Simulation summary

Crystal & Space group & Case & Method & Result & lab value \\
\hline
ordered InGa$_{0.5}$Al$_{0.5}$O$_3$ & R3 & - & GGA-PBEsol & cell parameter a 5.205 Å; c 13.58 Å; mass density 6.601 g/cm³; mean nearest-neighbor separation 1.956 Å & - \\
SrAl$_2$HfO$_6$ & Imm2 & - & HSE06@PBE & calculated smallest direct gap 5.943 eV & - \\
ordered CuIn$_{0.5}$Ga$_{0.5}$Te$_2$ & I$\bar{4}$ & +1.5% uniaxial strain parallel to [001] & PBE0 & calculated band gap E$_g$ 1.71 eV & CuIn0.5Ga0.5Te2 (alloy, I-42d): band gap 1.27 eV (film, optical absorption) \\
MgZn3O4 & P3m1 & - & GGA-PBE & cell parameter a 3.293 Å; c 21.04 Å; mass density 4.782 g/cm³; mean nearest-neighbor separation 1.999 Å; shortest O–neighbor distance in the first coordination shell 1.985 Å; d$_{max}$ from O to its first coordination shell 2.016 Å & - \\